| formula | symmetry | system | functional | bulk modulus [GPa] | observed |
|---|---|---|---|---|---|
| tetragonal TiGeSi4N8 | I-4 | - | PET-OMat-S (machine-learned potential) | 219 | - |
| tetragonal TaCu | P4/mmm | - | PBE | 176 | - |
| rhombohedral Ti2Si3C5 | R3m | - | MACE-MPA-0 (machine-learned potential) | 186 | - |
| PbSnS2 | P4/mmm | on the lattice of PbSnSe2 | PW91 | 34 | - |
| cubic TaP | Fm-3m | - | PET-OMat-S (machine-learned potential) | 180 | TaP (I41md): bulk modulus = 225 GPa (synchrotron XRD in a diamond anvil cell) |
| tetragonal In4P2AsSb | P-42m | - | PBE+D3(BJ) | 54 | - |
| rhombohedral ordered SnS0.6Te0.4 | R-3m | - | SevenNet-l3i5 (machine-learned potential) | 50 | - |
| trigonal ordered GaSe0.75S0.25 | P3m1 | - | PBE+D3(BJ) | 32 | - |